{"compound": "Y8As4P3S", "space_group": "#166", "system": "neutral V_Y (next to 3 As, 2 P and 1 S), 32-site supercell, all Δμ = 0 relative to the elemental phases", "method": "r²SCAN", "E_form [eV]": 5.81}
{"compound": "Sn2Ge3SeTe4", "space_group": "#160", "system": "(11-20) face, 6.5 Å thin film", "method": "PBEsol", "remark": "doubtful: the cell's symmetry or starting geometry may have kept it from a lower structure", "ionization energy [eV]": 4.62}
{"compound": "24R-silicon carbide", "space_group": "#160", "system": "Cl_C (site 3 of 8), 3.12% Cl-doped", "method": "r²SCAN", "remark": "doubtful: the cell, or its vacuum, may be too small for this result", "average distance from the dopant site to its 4 nearest neighbors [Å]": 2.372}
{"compound": "CoNiCu", "space_group": "#129", "system": "(100) face, 6.2 Å thin film", "method": "LDA", "DOS near E_F (about ±0.2 eV) [states/eV per atom]": 0.927, "spin polarization near the Fermi level [%]": -59.54, "maximum site-projected spin moment [μB]": 1.845}
{"compound": "Rb2LiVO4", "space_group": "#36", "system": "neutral Rb_i, cell size N_atoms = 32", "method": "DD-RSH-CAM", "remark": "doubtful", "calculated maximum gap around the Fermi energy [eV]": 5.649, "calculated occupied-unoccupied gap [eV]": 5.649, "experiment": "undoped Rb2LiVO4 (orthorhombic Cmc21): band gap 3.8 eV (powder, UV-vis-NIR diffuse reflectance)"}
{"compound": "TiPt", "space_group": "#123", "system": "(110) face, 5.9 Å thin film", "method": "r²SCAN", "average nearest-neighbor distance [Å]": 2.742, "z_max − z_min of the slab's atomic positions [Å]": 4.166, "smallest interatomic separation [Å]": 2.715}
{"compound": "LaHfSbO6", "space_group": "#149", "system": "(11-20) face, 8.1 Å thin film", "method": "HSE06", "average nearest-neighbor distance [Å]": 1.994, "z_max − z_min of the slab's atomic positions [Å]": 7.123, "smallest interatomic separation [Å]": 1.896}
{"compound": "IrCoGe2", "space_group": "#225", "system": "(110) face, 8.5 Å thin film", "method": "PBEsol", "net magnetic moment μ [μB/atom]": 0.00}
{"compound": "Na2Li2ZrS3O", "space_group": "#8", "method": "MACE-MPA-0+D3(BJ) (machine-learned potential)", "Debye temperature derived from elastic moduli [K]": 389.8}
{"compound": "Te (tellurium)", "space_group": "#152", "system": "(0001) face, 7.9 Å thin film", "method": "HSE06", "remark": "doubtful", "vacuum work function [eV]": 4.85, "experiment": "Te (P3121): work function 5 eV (photoelectric)"}
{"compound": "Ru2CoNi2Al5", "space_group": "P4mm", "method": "MACE-MPA-0 (machine-learned potential)", "formation energy per atom [eV/atom]": -0.66}
{"compound": "Pb3SSeTe", "space_group": "#12", "system": "Cl_S, 1 of 6 replaced", "method": "optPBE-vdW", "remark": "doubtful: it includes the strain energy of another functional's geometry", "substitutional energy [eV]": -0.41}